Computed values

Mn₆GaSn [P-6m2] was studied in PBEsol, where its ΔE_f equals 0.1 eV per atom. Within r2SCAN+rVV10, W₂MoCrN₄ [P3m1] (remark: doubtful: it includes the strain energy of another functional's geometry) is found to have a ΔE_f of -0.5 eV per atom. PbSnZnSe₃ [P3m1] was studied in LDA (remark: doubtful: it includes the strain energy of another functional's geometry), where its ΔE_f equals -0.4 eV per atom. Within rSCAN, SnGe [R-3m] (remark: doubtful: it includes the strain energy of another functional's geometry) is found to have a ΔE_f of 0.1 eV per atom. Within PBE, Cd2SnGeO6 [R3] (remark: doubtful: it includes the strain energy of another functional's geometry) is found to have a ΔE_f of -1.4 eV per atom. Within PBE+U, CaYVO₄ [Cmcm] is found to have a ΔE_f of -3.2 eV per atom. Within LDA, InGaAlP₃ [P3m1] (remark: doubtful: it includes the strain energy of another functional's geometry) is found to have a ΔE_f of -0.4 eV per atom. Li2MgPb [P63/mmc] was studied in r²SCAN, where its ΔE_f equals -0.3 eV per atom. Within PBE, Hf4AuMgAl6 [C2/m] (remark: doubtful: it includes the strain energy of another functional's geometry) is found to have a ΔE_f of -0.4 eV per atom. HfSi₂N₄ [P2₁/m] was studied in PET-OMAD-S (machine-learned potential), where its ΔE_f equals -1.3 eV per atom. Within PBE, α-quartz SiO₂ is found to have a ΔE_f of -2.8 eV per atom. In the lab, it shows a formation enthalpy of -910.9 kJ/mol (298 K, Kubaschewski thermochemical tables). Within PBE, Sc₅In₂N₇ [C2/m] (C2/m order with 48% unlike pairs) is found to have a ΔE_f of -1.2 eV per atom.